ErMoB3 (P21/m): theory against experiment

Volume. Calculations give 11.63 Å³/atom with PBE and 11.29 Å³/atom with r2SCAN. In the lab it is 11.31 Å³/atom (diffraction).